Relaxed structures from a DFT study of Br on As's site in InAs (F-43m)

They can include metastable forms and reference structures, such as a clean host or a free molecule. Learned potentials proposed many of the starting structures, and made any amorphous part.

A periodic cell (As26BrIn27, charge -1, net moment 1 μB), relaxed in HSE06:
54
Lattice="9.1235 0 -9.1235 0 9.1235 -9.1235 9.1235 9.1235 0" pbc="T T T"
As 13.735 13.748 -16.713
As 16.677 16.727 -16.612
In 9.405 11.383 -15.471
In 12.046 15.113 -15.167
In 18.219 15.162 -15.172
In 15.092 18.203 -15.091
In 11.9 9.393 -15.023
As 10.463 13.49 -13.842
As 7.609 10.572 -13.694
As 10.535 7.605 -13.631
As 13.696 10.705 -13.626
As 16.683 13.675 -13.646
As 13.564 16.643 -13.636
In 12.108 12.265 -12.185
In 9.209 15.179 -12.207
In 9.005 9.077 -12.051
In 15.145 15.187 -12.108
In 12.086 18.217 -12.089
As 4.767 10.632 -10.859
As 10.627 4.623 -10.698
As 10.628 10.642 -10.663
As 16.665 10.708 -10.652
As 7.636 13.718 -10.657
As 13.685 7.626 -10.644
As 13.601 13.717 -10.567
As 10.468 16.802 -10.556
As 7.546 7.518 -10.525
In 6.097 3.145 -9.069
In 3.003 6.229 -9.083
In 6.004 9.099 -9.052
In 12.153 9.154 -9.114
In 9.132 12.173 -9.127
In 9.084 5.991 -9.008
In 8.95 0.26 -8.865
Br 2.546 10.168 -8.626
As 10.642 7.588 -7.606
As 7.607 10.632 -7.615
As 13.7 10.645 -7.589
As 10.639 13.708 -7.6
As 7.762 4.361 -7.428
As 4.471 7.687 -7.431
In 6.125 6.054 -6.171
In 9.11 9.101 -6.074
In 6.093 12.145 -6.094
In 12.164 12.17 -6.09
As 4.573 4.593 -4.602
As 7.607 7.56 -4.568
As 10.648 10.63 -4.569
In 6.227 3.117 -3.188
In 3.054 6.145 -3.097
In 6.107 9.116 -3.061
In 9.129 12.144 -3.052
In 3.472 3.374 -0.435
In 6.142 6.147 -0.008

A periodic cell (As26BrIn27, charge +2), relaxed in DD-RSH-CAM:
54
Lattice="9.1235 0 -9.1235 0 9.1235 -9.1235 9.1235 9.1235 0" pbc="T T T"
Br 10.642 10.594 -16.74
As 13.71 13.704 -16.672
As 16.714 16.71 -16.691
As 10.611 7.586 -13.674
As 7.593 10.611 -13.676
As 13.712 10.694 -13.661
As 10.701 13.704 -13.662
As 16.727 13.706 -13.68
As 13.697 16.74 -13.679
In 6.086 6.1 -12.162
In 9.141 9.14 -12.135
In 12.165 12.16 -12.115
As 10.595 4.577 -10.665
As 4.57 10.608 -10.657
As 16.706 10.689 -10.668
As 10.68 16.709 -10.659
As 7.6 7.618 -10.649
As 13.682 7.598 -10.643
As 10.648 10.644 -10.627
As 7.602 13.68 -10.648
As 13.692 13.705 -10.645
In 9.128 6.129 -9.122
In 6.113 9.14 -9.109
In 12.166 9.117 -9.126
In 9.118 12.166 -9.129
In 15.163 12.155 -9.119
In 12.148 15.173 -9.108
As 7.582 4.577 -7.657
As 4.572 7.586 -7.64
As 10.646 7.612 -7.604
As 7.621 10.643 -7.6
As 13.666 10.642 -7.608
As 10.643 13.661 -7.605
In 3.046 3.042 -6.079
In 6.081 6.08 -6.077
In 12.168 6.132 -6.082
In 9.124 9.116 -6.083
In 15.177 9.141 -6.098
In 6.134 12.162 -6.084
In 9.141 15.175 -6.098
In 8.936 3.255 -5.889
In 3.23 8.956 -5.895
As 4.562 4.556 -4.565
As 7.606 7.596 -4.569
As 10.64 10.642 -4.582
In 12.151 9.138 -3.075
In 9.131 12.158 -3.086
In 6.081 3.045 -3.042
In 3.052 6.079 -3.043
In 9.115 6.081 -3.042
In 6.086 9.102 -3.041
In 3.229 3.246 -0.182
In 8.946 8.956 -0.18
In 6.085 6.081 -0.011

A periodic cell (As26BrIn27, charge +1, net moment 1 μB), relaxed in DD-RSH-CAM:
54
Lattice="9.1235 0 -9.1235 0 9.1235 -9.1235 9.1235 9.1235 0" pbc="T T T"
Br 10.634 10.569 -16.738
As 13.702 13.709 -16.696
As 16.71 16.71 -16.691
As 10.616 7.592 -13.669
As 7.598 10.632 -13.675
As 13.706 10.686 -13.666
As 10.677 13.708 -13.671
As 16.727 13.693 -13.678
As 13.693 16.736 -13.679
In 6.088 6.096 -12.161
In 9.128 9.142 -12.145
In 12.157 12.17 -12.136
As 10.62 4.582 -10.656
As 4.572 10.632 -10.652
As 16.707 10.679 -10.665
As 7.6 13.685 -10.651
As 10.677 16.71 -10.663
As 7.604 7.614 -10.645
As 13.684 7.599 -10.647
As 10.647 10.647 -10.634
As 13.693 13.693 -10.646
In 9.128 6.115 -9.122
In 6.104 9.143 -9.123
In 12.169 9.122 -9.128
In 9.118 12.171 -9.13
In 15.184 12.166 -9.111
In 12.158 15.182 -9.114
As 7.593 4.583 -7.631
As 4.577 7.592 -7.638
As 10.646 7.615 -7.604
As 7.614 10.647 -7.602
As 13.676 10.643 -7.606
As 10.644 13.669 -7.604
In 6.066 0.021 -6.081
In 3.048 3.046 -6.076
In 6.074 6.082 -6.085
In 12.168 6.12 -6.082
In 9.122 9.123 -6.081
In 6.113 12.171 -6.091
In 9.137 15.183 -6.088
In 8.997 3.183 -5.954
In 3.195 8.977 -5.931
As 4.565 4.561 -4.561
As 7.602 7.598 -4.568
As 10.643 10.643 -4.572
In 3.043 0.02 -3.059
In 9.139 12.167 -3.063
In 6.081 3.037 -3.043
In 3.044 6.081 -3.049
In 9.119 6.084 -3.04
In 6.083 9.111 -3.044
In 8.966 8.963 -0.159
In 3.172 3.181 -0.126
In 6.089 6.085 -0.006

A periodic cell (As26BrIn27), relaxed in DD-RSH-CAM:
54
Lattice="9.1235 0 -9.1235 0 9.1235 -9.1235 9.1235 9.1235 0" pbc="T T T"
As 13.674 13.743 -16.648
As 16.701 16.771 -16.643
In 9.454 11.708 -15.528
In 6.081 9.218 -15.098
As 10.493 13.596 -13.817
As 10.564 7.654 -13.658
As 13.669 10.719 -13.656
As 7.651 10.782 -13.721
As 16.715 13.715 -13.666
As 13.669 16.732 -13.679
In 12.115 6.138 -12.151
In 12.069 12.274 -12.197
In 6.057 6.108 -12.13
In 9.028 9.22 -12.148
In 15.189 9.16 -12.146
As 4.583 10.631 -10.682
As 10.635 10.678 -10.652
As 10.606 16.605 -10.733
As 10.566 4.619 -10.63
As 7.599 7.614 -10.62
As 13.663 7.636 -10.623
As 16.701 10.711 -10.624
As 7.544 13.708 -10.622
As 13.691 13.654 -10.637
In 15.195 6.137 -9.077
In 6.065 9.121 -9.096
In 12.157 9.188 -9.104
In 9.1 12.186 -9.141
In 12.158 15.188 -9.131
In 6.131 3.147 -9.016
In 9.048 6.096 -9.023
Br 2.214 9.972 -8.317
As 4.62 7.504 -7.586
As 10.644 7.632 -7.601
As 7.601 10.647 -7.605
As 13.704 10.676 -7.584
As 10.637 13.673 -7.602
As 7.744 4.476 -7.438
In 3.052 3.057 -6.064
In 6.135 5.998 -6.063
In 0.014 6.073 -6.089
In 9.104 9.115 -6.072
In 6.107 12.172 -6.084
In 12.069 6.096 -6.003
In 3.235 8.942 -5.91
As 10.638 10.642 -4.568
As 4.524 4.595 -4.52
As 7.566 7.615 -4.546
In 6.083 3.042 -3.065
In 9.075 5.987 -3.122
In 9.131 12.164 -3.059
In 12.126 9.108 -3.032
In 3.248 3.283 -0.206
In 8.951 8.922 -0.202

A periodic cell (As26BrIn27, charge -2), relaxed in DD-RSH-CAM:
54
Lattice="9.1235 0 -9.1235 0 9.1235 -9.1235 9.1235 9.1235 0" pbc="T T T"
As 13.706 13.715 -16.708
As 16.688 16.724 -16.676
In 9.426 11.331 -15.509
In 12.024 15.093 -15.152
In 18.199 15.188 -15.178
In 15.104 18.156 -15.124
In 11.751 9.615 -14.961
As 10.428 13.48 -13.833
As 10.58 7.588 -13.654
As 7.634 10.534 -13.73
As 16.676 13.682 -13.654
As 13.718 10.687 -13.585
As 13.555 16.637 -13.641
In 12.115 12.275 -12.189
In 9.267 15.217 -12.171
In 9.03 9.034 -12.075
In 15.132 15.179 -12.103
In 12.085 18.212 -12.068
As 4.828 10.619 -10.906
As 10.619 4.579 -10.688
As 10.625 10.635 -10.676
As 16.626 10.684 -10.683
As 7.654 13.723 -10.669
As 13.675 7.589 -10.644
As 7.55 7.509 -10.528
As 13.573 13.74 -10.545
As 10.431 16.882 -10.498
In 6.098 3.149 -9.091
In 3.003 6.297 -9.062
In 12.154 9.143 -9.124
In 9.141 12.177 -9.126
In 6.127 15.232 -9.118
In 9.076 5.971 -9.006
In 5.993 9.08 -9.039
In 8.924 0.487 -8.725
Br 2.667 10.14 -8.652
As 10.639 7.58 -7.607
As 7.609 10.63 -7.616
As 13.706 10.636 -7.598
As 10.642 13.729 -7.603
As 7.763 4.345 -7.419
As 4.449 7.742 -7.367
In 6.119 6.065 -6.215
In 9.101 9.09 -6.064
In 6.081 12.13 -6.077
In 12.165 12.172 -6.102
As 4.592 4.587 -4.616
As 7.614 7.523 -4.565
As 10.654 10.626 -4.572
In 6.283 3.118 -3.234
In 3.04 6.101 -3.098
In 6.109 9.073 -3.066
In 9.099 12.126 -3.062
In 3.492 3.333 -0.457

A periodic cell (As26BrIn27, charge -4, net moment 2 μB), relaxed in DD-RSH-CAM:
54
Lattice="9.1235 0 -9.1235 0 9.1235 -9.1235 9.1235 9.1235 0" pbc="T T T"
In 15.159 15.19 -18.152
As 13.602 13.648 -16.679
As 16.689 16.717 -16.704
In 9.612 11.457 -15.677
In 15.129 12.136 -15.168
In 9.058 6.101 -15.138
In 11.711 9.511 -15.14
In 12.007 15.081 -15.136
In 15.159 18.169 -15.122
As 7.784 10.578 -13.868
As 10.388 13.507 -13.807
As 16.666 13.659 -13.651
As 13.563 16.638 -13.672
As 10.629 7.546 -13.603
As 13.623 10.623 -13.625
In 12.085 12.247 -12.21
In 12.076 6.006 -12.068
In 9.029 9.031 -12.124
In 15.176 9.119 -12.149
In 18.182 12.146 -12.102
In 9.251 15.239 -12.12
In 15.126 15.18 -12.109
In 12.113 18.211 -12.084
As 4.993 10.475 -11.058
As 10.594 10.63 -10.659
As 13.644 7.584 -10.608
As 16.645 10.625 -10.599
As 7.605 13.742 -10.65
As 13.568 13.707 -10.557
As 10.568 4.483 -10.521
As 7.561 7.507 -10.539
As 10.469 16.909 -10.483
In 6.1 3.128 -9.066
In 2.989 6.258 -9.065
In 5.998 9.069 -9.061
In 12.122 9.135 -9.096
In 9.101 12.188 -9.125
In 9.011 5.952 -8.982
Br 2.833 10.414 -8.782
In 9.107 0.434 -8.696
As 10.586 7.58 -7.576
As 7.571 10.642 -7.592
As 13.682 10.631 -7.569
As 10.612 13.723 -7.574
As 7.692 4.377 -7.361
As 4.415 7.758 -7.411
In 6.04 6.09 -6.184
In 3.039 3.063 -6.059
In 9.065 9.104 -6.026
As 4.569 4.596 -4.548
As 7.564 7.543 -4.521
As 10.621 10.648 -4.531
In 6.376 3.095 -3.32
In 3.856 3.51 -0.818

A periodic cell (As26BrIn27, charge -3, net moment 1 μB), relaxed in DD-RSH-CAM:
54
Lattice="9.1235 0 -9.1235 0 9.1235 -9.1235 9.1235 9.1235 0" pbc="T T T"
In 15.22 15.225 -18.226
As 13.689 13.692 -16.709
As 16.657 16.705 -16.666
In 9.53 11.362 -15.615
In 15.17 12.108 -15.183
In 12.016 15.072 -15.158
In 18.18 15.198 -15.15
In 15.115 18.166 -15.104
In 11.716 9.53 -15.04
As 10.402 13.477 -13.852
As 7.715 10.553 -13.801
As 10.581 7.559 -13.609
As 13.66 10.648 -13.608
As 16.665 13.656 -13.643
As 13.548 16.628 -13.645
In 12.148 6.086 -12.166
In 12.101 12.273 -12.212
In 9.286 15.219 -12.158
In 9.018 9.037 -12.082
In 18.205 12.11 -12.145
In 15.124 15.17 -12.098
In 12.085 18.211 -12.068
As 4.891 10.608 -10.981
As 10.612 10.643 -10.672
As 7.642 13.74 -10.665
As 10.615 4.555 -10.65
As 13.673 7.614 -10.633
As 16.64 10.654 -10.624
As 7.55 7.502 -10.521
As 13.561 13.725 -10.54
As 10.427 16.9 -10.485
In 6.112 3.158 -9.072
In 2.986 6.293 -9.06
In 5.987 9.087 -9.052
In 12.15 9.163 -9.113
In 9.125 12.187 -9.123
In 9.07 5.958 -8.986
In 8.996 0.415 -8.694
Br 2.727 10.254 -8.726
As 10.635 7.585 -7.599
As 7.6 10.63 -7.606
As 13.704 10.648 -7.578
As 10.626 13.733 -7.583
As 7.756 4.365 -7.38
As 4.419 7.771 -7.384
In 6.079 6.088 -6.229
In 3.043 3.064 -6.076
In 9.085 9.081 -6.047
As 4.589 4.607 -4.588
As 10.64 10.631 -4.561
As 7.593 7.522 -4.546
In 6.348 3.122 -3.292
In 6.104 9.108 -3.062
In 3.595 3.369 -0.558

A periodic cell (As26BrIn27, charge -1, net moment 1 μB), relaxed in DD-RSH-CAM:
54
Lattice="9.1235 0 -9.1235 0 9.1235 -9.1235 9.1235 9.1235 0" pbc="T T T"
As 13.733 13.748 -16.709
As 16.68 16.731 -16.611
In 9.415 11.379 -15.482
In 12.04 15.109 -15.165
In 18.221 15.161 -15.173
In 15.091 18.203 -15.088
In 11.894 9.399 -15.03
As 10.449 13.481 -13.852
As 7.617 10.576 -13.702
As 10.535 7.608 -13.634
As 13.694 10.703 -13.627
As 16.682 13.675 -13.645
As 13.558 16.641 -13.633
In 12.106 12.27 -12.191
In 9.213 15.176 -12.208
In 15.143 15.187 -12.106
In 12.082 18.216 -12.081
In 9.001 9.076 -12.05
As 4.773 10.631 -10.866
As 10.622 4.622 -10.695
As 10.63 10.643 -10.669
As 7.637 13.72 -10.655
As 13.685 7.626 -10.644
As 16.666 10.706 -10.649
As 13.598 13.718 -10.563
As 10.456 16.805 -10.55
As 7.543 7.516 -10.518
In 6.102 3.15 -9.066
In 3.003 6.237 -9.082
In 12.154 9.156 -9.114
In 9.134 12.172 -9.129
In 9.082 5.987 -9.002
In 5.996 9.098 -9.049
In 8.958 0.266 -8.859
Br 2.554 10.168 -8.634
As 10.643 7.589 -7.606
As 7.608 10.63 -7.618
As 13.705 10.646 -7.591
As 10.642 13.71 -7.603
As 7.772 4.352 -7.415
As 4.465 7.69 -7.419
In 6.127 6.052 -6.175
In 9.11 9.1 -6.073
In 6.093 12.142 -6.094
In 12.165 12.169 -6.092
As 4.571 4.596 -4.603
As 7.607 7.556 -4.568
As 10.651 10.628 -4.569
In 6.233 3.121 -3.195
In 3.05 6.145 -3.097
In 6.108 9.115 -3.062
In 9.129 12.141 -3.053
In 3.474 3.374 -0.437
In 6.142 6.148 -0.005
